First-principles data

At the PBEsol level, CsScH2P2O8 (P21/c) (+4.5% uniaxial strain along [100]) shows a min. optical phonon freq. at Γ (imag. as negative) of 31.42 cm⁻¹, an average high-frequency dielectric constant of 2.910 and a long-wavelength refractive index n∞ averaged over polarisation directions of 1.706.
At the vdW-DF level, the titanium gallium carbide Ti3GaC (Pm-3m) (-3% biaxial strain in the (001) plane) shows a DOS within ~0.2 eV of EF of 0.709 states/eV per atom, a total energy per atom referenced to zero strain of 29.44 meV per atom and a direction-averaged in-plane stress σip (positive for tension) of -11.13 GPa.
According to SOGGA, the zirconium nickel germanide Zr3Ni4Ge4 (Immm) has a DOS within ~0.4 eV of EF of 0.448 states/eV per atom.
According to r2SCAN, corundum-type In2S3 (+0.5% uniaxial strain along [11-20]) has a volume of 22.3 A^3/atom. When unstrained In2S3 (R-3c) is measured, the volume is 21.83 Å³/atom (diffraction).